Compound & Symmetry & System & Functional & Remark & Result & observed \\
\hline
MoCl3 & Pm-3m & at 0.5 GPa & SCAN & - & mean atomic volume 26.8 Å3/atom & MoCl3 (C2/c) at ambient pressure: volume = 22.32 Å³/atom (diffraction) \\
hexagonal manganese telluride & P6$_3$/mmc & - & PBEsol+DMFT & not the ground state & largest paramagnetic-state d-shell local moment at long times 3.597 μB; largest instantaneous d-shell magnetic moment 3.728 μB & - \\
orthorhombic VW$_4$B$_6$ & Cmmm & - & rev-vdW-DF2 & doubtful: it includes the strain energy of another functional's geometry & formation enthalpy -0.46 eV atom⁻¹ & - \\
tetragonal AlCoFe$_6$ & P4/mmm & - & GGA-PBEsol & - & a-axis lattice constant 3.948 Å; unit cell dimension c 5.761 Å; density ρ 7.783 g/cc; mean nearest-neighbour distance 2.427 Å & - \\